Calculations on Sn2Mn3V3 in Amm2, #38 with WC yield a DOS near E_F (about ±0.2 eV) of 0.866 states/eV per atom, a spin polarisation of the electronic states near the Fermi level of 25.04 % and a maximum site-projected spin moment of 1.375 μ_B.

With PBE+U, we obtain for Mn3SnNa2O8 in Cmc21, #36 an enthalpy of formation of -1.94 eV atom⁻¹.

With PBE, we obtain for VLiNaO2 in Cm, #8 (+0.75% uniaxial strain along [010]) a longest Li–X distance (X = first-shell neighbor) of 1.988 Å and a mean lateral strain ε_lat of -0.118 %.

With PBE0, we obtain for ordered Zr0.5Ti0.5O2 in P-4m2, #115 (at 2 GPa) a calculated E_gap of 4.59 eV. In experiments on Zr0.5Ti0.5O2 (alloy, Pbcn) at ambient pressure, the band gap is 3.65 eV (diffuse reflectance at room temperature).